With r²SCAN+D3(BJ), we obtain for I2 Sr2 Te1 in No. 166 an electron effective mass m* of 0.63 m0.
Calculations on the calcium niobium nitride Ca₃NbN₃ in No. 63 with DFT-r2SCAN (remark: doubtful) yield an electron effective mass m* of 0.78 m0.
Calculations on Si in C2/m with DFT-HSE06 yield an electron effective mass m* of 0.30 m0. When Si (Fd-3m) is measured, the electron mass is 0.26 mₑ (a conductivity mass).
With DFT-r2SCAN, we obtain for Be1 Mg3 S2 Se2 in No. 160 an electron effective mass m* of 0.27 m0.
Calculations on the cesium iron fluoride CsFeF₆ in No. 166 with rSCAN yield an electron effective mass m* of 2.91 m0.
With AM05, we obtain for Cl1 Cs1 F6 in No. 166 (remark: doubtful) an electron effective mass m* of 2.46 m0.
With rev-vdW-DF2, we obtain for zinc aluminum selenide in No. 166 (ε_biax = +1% in the (0001) plane) an electron effective mass m* of 0.14 m0.
Calculations on Ar in Fm-3m (at 4 GPa) with r²SCAN+D3(BJ) yield an electron effective mass m* of 0.48 m0. Experimentally, Ar (solid, Fm-3m) at ambient pressure has an electron mass of 0.5 m_e (from Wannier series of Xe impurity, impurity exciton spectra).
With DFT (LDA), we obtain for Br1 C7 F4 N1 in No. 33 (at 3 GPa) an electron effective mass m* of 2.48 m0.
Calculations on C₁₂H₈AuN₅O₃ in No. 5 with HISS+SOC yield an electron effective mass m* of 4.49 m0.
With HSE03, we obtain for Mg1 Sc2 Se2 Te2 in No. 5 (at the lattice parameters of MgAl₂Se₂Te₂) an electron effective mass m* of 1.15 m0.
Calculations on Br1 Cl1 Ga2 Te2 in No. 1 (ordered P1 structure) with r²SCAN+D3(BJ) yield an electron effective mass m* of 0.34 m0.